Calculations on BiNaTeSe in P3m1 (SL with (m, n) = (1, 1)) with DFT (PBE) yield a computed energy band gap of 1.2 eV.
Calculations on CoFeB2 in Pmn21 with TPSS yield a computed energy band gap of 0.0 eV.
Calculations on ordered SnS0.5Se0.25Te0.25 in Pm with DFT (LDA) (remark: doubtful: it includes the strain energy of another functional's geometry) yield an E_form of -0.4 eV/atom.
With DFT (LDA), we obtain for fcc Li a near-Fermi-level density of states (DOS, window half-width ≈ 0.4 eV) of 0.466 states/eV per atom.
With DFT (PBEsol), we obtain for ordered Ga0.5Al0.5Bi in P3m1 an a-axis lattice constant of 4.470 Å, a cell length c of 7.358 Å, a mass density of 6.713 g/cm^3, an average distance from each atom to its closest neighbor of 2.741 Å and an average nearest-neighbor distance around Bi (CN = 4) of 2.745 Å.
Calculations on ordered FeTe0.5Se0.5S in Pm (SL with (m, n) = (1, 1)) with MACE-MPA-0 (machine-learned potential) yield a modulus of rigidity (Hill average) of 63.82 GPa, an isotropic Young's modulus in the Voigt–Reuss–Hill (VRH) scheme of 156.7 GPa, an ω_max(Γ) of the simulation cell of 313.4 1/cm, a ν_VRH of 0.228, a polycrystalline longitudinal sound velocity of 5.225 km s⁻¹ and a transverse acoustic velocity v_T in polycrystalline form of 3.103 km s⁻¹.
With DFT (PBEsol), we obtain for Cd2Hf in Fd-3m an E_form of 0.1 eV/atom.
With LAK, we obtain for a sheet of MoS2 (two layers, turned 180°, S over S) an electron affinity (EA) of 4.2 eV.
With rev-vdW-DF2, we obtain for TiSeS in P3m1 (SL with (m, n) = (3, 3)) an average volume per atom of 20 Å3/atom.
With DFT (LDA), we obtain for TiCrCoNiSb2 in R3m (1 + 1 superlattice) (remark: doubtful: it includes the strain energy of another functional's geometry) an E_form of -0.3 eV/atom.
Calculations on a 2D slab of NiClBr (bilayer, parallel stacking, Cl over Ni) with PBE+D3(BJ) (remark: doubtful) yield an IP of 5.5 eV.
As measured, SnO2 (P42/mnm) has a shear modulus of 101.67 GPa (rutile, 298 K, Hill average from single-crystal constants, ultrasonic pulse), a Young's modulus of 263 GPa (298 K), a C11 of 261.7 GPa (cassiterite (rutile structure), 298 K), a C12 of 177.2 GPa (cassiterite (rutile structure), 298 K), a C13 of 155.5 GPa (cassiterite (rutile structure), 298 K) and a C33 of 449.6 GPa (single crystal). Calculations on rutile SnO2 with DFT (LDA) yield a modulus of rigidity (Hill average) of 94.55 GPa, an isotropic Young's modulus in the Voigt–Reuss–Hill (VRH) scheme of 244.2 GPa, a C11 of 236.0 GPa, a C12 of 171.0 GPa, a C13 of 138.2 GPa and a C33 of 422.1 GPa.
With DFT (LDA), we obtain for a 2D slab of VTe2 (bilayer, parallel stacking, Te over V) a near-Fermi-level density of states (DOS, window half-width ≈ 0.2 eV) of 0.903 states/eV per atom and a maximum local spin moment of 0.003 Bohr magnetons.
Calculations on a 2D slab of SnSb2Te4 (bilayer, 0° twist, Te over deeper-lying Te) with rev-vdW-DF2 yield an IP of 4.9 eV.
With DFT (PBEsol), we obtain for CoRhMn2 in Fm-3m an average volume per atom of 12 Å3/atom.
Calculations on a sheet of WTe2 (two layers, turned 180°, Te over W) with hybrid DFT (HSE06) yield an electron affinity (EA) of 3.5 eV.
In the lab, Ta2SrLi2O7 (I4/mmm) shows a volume of 11.83 Å³/atom (diffraction). With DFT (PBEsol), we obtain for Ta2SrLi2O7 in I4/mmm an average volume per atom of 12 Å3/atom.
Calculations on a 2D slab of MoTe2 (parallel-stacked bilayer with Te in the hollow position) with hybrid DFT (HSE06) (remark: doubtful) yield an IP of 5.2 eV.
Calculations on ordered Ga0.5Al0.5Sb0.5As0.5 in Cm (SL with (m, n) = (4, 4)) with DFT (PBE) yield a computed energy band gap of 0.7 eV.
With DFT (PBEsol), we obtain for AlVScAs in Pm an average nearest-neighbor distance around V (CN = 7) of 2.706 Å.
Calculations on antiperovskite SnSr3O in Pm-3m with PBE+D3 yield an E_form of -1.5 eV/atom.
Calculations on a 2D slab of ordered In0.5Ga0.5S0.5Te0.5 with PBE+D3(BJ) (remark: doubtful) yield an IP of 5.2 eV.
Calculations on Re2NbTi in C2/m with DFT (r2SCAN) yield an average volume per atom of 16 Å3/atom.
With DFT (LDA), we obtain for HfTiSiGe in Pm a near-Fermi-level density of states (DOS, window half-width ≈ 0.4 eV) of 0.351 states/eV per atom.
With DFT (r2SCAN), we obtain for a 2D slab of B2CTe (remark: doubtful: it includes the strain energy of another functional's geometry) an E_form of 0.8 eV/atom.
With HSE03, we obtain for a 2D slab of SnSSe a computed energy band gap of 1.4 eV.
With HSE06@PBE, we obtain for ordered AlP0.5As0.5 in P-4m2 a computed energy band gap of 1.9 eV.
Calculations on a 2D slab of SnSe2 (bilayer, parallel stacking, Se over Sn) with HSE06@PBE yield a computed energy band gap of 1.2 eV.
Calculations on TaVC2 in R-3m with AM05 (remark: doubtful: it includes the strain energy of another functional's geometry) yield an E_form of -0.5 eV/atom.
Calculations on ordered Na0.5Li0.5SbSe2 in Pmm2 (SL with (m, n) = (1, 1)) with DFT (LDA) (remark: doubtful: the gap is so narrow that the bands may be crossed or inverted) yield a computed energy band gap of 0.1 eV.
With DFT (r2SCAN), we obtain for ordered SnTe0.25Se0.25S1.5 in C2 (SL with (m, n) = (1, 1)) a conduction-band effective mass of 0.35 m_e.
Calculations on a 2D slab of HfSe2 (bilayer, 0° twist, Se over deeper-lying Se) with PET-OMat-S+D3(BJ) (machine-learned potential) yield an adhesion energy between the two layers of 0.397 J/m².